| compound | symmetry | case | method | result | experiment |
|---|---|---|---|---|---|
| Ga2 O4 V1 | Imma, No. 74 | - | DFT-r2SCAN | E$_{form}$ -2.14 eV atom⁻¹ | - |
| Ga1 Mg3 O2 | P6$_3$/mmc, No. 194 | - | DFT-r2SCAN | net spin moment 0.00 Bohr magnetons per atom | - |
| Ca3 Te4 Y1 | P4/mmm, No. 123 | - | DFT-r2SCAN | calculated density 4.76 g cm⁻³; energy above the convex hull of competing phases 20 meV atom⁻¹; cohesion energy 4.24 eV atom⁻¹; density of states at the Fermi energy 0.24 per eV per atom | - |
| LiFe5O8 | P4332 | - | DFT-r2SCAN | shear modulus μ 73 GPa; Young's modulus 192 GPa | - |
| Ir1 Te2 | P2/m, No. 10 | - | DFT (LDA) | K$_0$ 95 GPa | Ir1 Te2 (P-3m1): bulk modulus = 126 GPa |
| Mg3 S4 V1 | I4/mmm, No. 139 | - | r2SCAN+rVV10 | shear modulus μ 60 GPa; Young's modulus 146 GPa | - |
| In2P2O7 | P21/c | - | r2SCAN+rVV10 | V/N 14.4 A^3/atom | volume = 14.54 Å³/atom (diffraction) |
| hexagonal InGaO$_3$ | P6$_3$/mmc, No. 194 | temperature: 300 | DFT-r2SCAN | lattice thermal conductivity along the c axis at room temperature (BTE, r2SCAN) 22.06 W m-1 K-1 | - |
| Hf1 N2 Ti1 | R$\bar{3}$m, No. 166 | - | DFT-r2SCAN | shear modulus μ 179 GPa; Young's modulus 441 GPa | - |
| inverse Heusler Fe$_2$CoGa | - | - | DFT-r2SCAN | maximum atomic magnetic moment μ$_{max}$ 2.79 μ_B; μ_0M_s 1.60 T; absolute value of the spin polarization at E$_F$ 51 %; ferromagnetic stabilization energy relative to the lowest competing magnetic order 103 meV per magnetic atom | Fe2CoGa (L2_1, Fm-3m): saturation moment per atom = 1.27 μB |
| Ag1 La1 O2 | R$\bar{3}$m, No. 166 | - | DFT-r2SCAN | κ$_L$ along the highest-κ direction at room temperature (r2SCAN, BTE) 9.34 W m-1 K-1 | - |
| N1 Tc3 | P$\bar{3}$m1, No. 164 | - | DFT-r2SCAN | shear modulus μ 162 GPa; Young's modulus 421 GPa | - |
| TiCu5AgBe3 | P4mm | - | DFT-r2SCAN | E$_{form}$ -0.03 eV atom⁻¹ | - |
| C1 Hf1 P1 Ta1 | R3m, No. 160 | - | DFT-r2SCAN | K$_0$ 223 GPa | - |
| N1 O32 W12 | Amm2, No. 38 | - | DFT-r2SCAN | E$_{form}$ -2.20 eV atom⁻¹ | - |
| In1 Sb10 Te1 | P3m1, No. 156 | - | r2SCAN+rVV10, from the optical spectrum | ω$_p$,intra 2.58 eV | - |